Simulation summary

alpha-V2O5 was studied in DFT-LDA, where its mean atomic volume equals 11.6 Å3/atom. In the lab, it shows a volume of 12.65 Å³/atom (diffraction).

LiSrAlF6 in P-31c was studied in DFT (PBEsol), where its calculated minimum vertical gap between the valence and conduction bands equals 7.47 eV. When it is measured, the optical gap is 10.4 eV (optical absorption edge).

Within revPBE+D3, A15 V3Ge is found to have an E_f of -0.41 eV per atom. Measurements on it find a formation enthalpy of -0.3659 eV/atom (cubic, 298 K).

Within r2SCAN0, CaF2 in #225 is found to have a Debye characteristic temperature of 529 K. In experiments on CaF2 (Fm-3m), the Debye temperature is 474 K (fluorite, calorimetric).

γ-Ag2WO4 in Fd-3m was studied in HSE06, corrected for spin-orbit coupling, where its E_f equals -1.25 eV per atom. As measured, Ag2WO4 (phase not stated) has a formation enthalpy of -221.2 kcal/mol, or -1.37 eV/atom (298 K).

Within DFT (PBE), wulfenite (PbMoO4) in I41/a is found to have an optical permittivity ε_opt of 5.07.

Sr2CdGe2OS6 in P-421m was studied in PBE0, where its mean atomic volume equals 24.4 Å3/atom.

Within PBE+D3, orthorhombic LuFeO3 is found to have a μ_spin(Fe) of 3.50 μ_B. In the lab, LuFeO3 (P63cm) shows an ordered moment of 2.84 μB (for Fe, 6 K, neutron diffraction).

sillenite-type Bi12GeO20 was studied in revTPSS, where its C33 equals 124 GPa, its C44 equals 26.5 GPa and its C66 equals 26.5 GPa. When Bi12GeO20 (I23) is measured, the C44 is 25.5 GPa (single crystal, 300 K).

monoclinic Bi3FeMo2O12 was studied in r2SCAN meta-GGA, where its calculated band-gap energy equals 2.24 eV.

Within optB88-vdW, diamond-cubic Ge in Fd-3m is found to have a longitudinal velocity of sound of 4.85 km s⁻¹, a shear-wave speed of 2.98 km s⁻¹ and a Debye characteristic temperature of 339 K. In the lab, it shows a longitudinal speed of sound of 5.41 km/s, a transverse speed of sound of 3.1 km/s (293 K) and a Debye temperature of 374 K.

Within LAK, NiSO4 in #63 (remark: in its own antiferromagnetic order) is found to have a net magnetization of 0.00 μB per atom.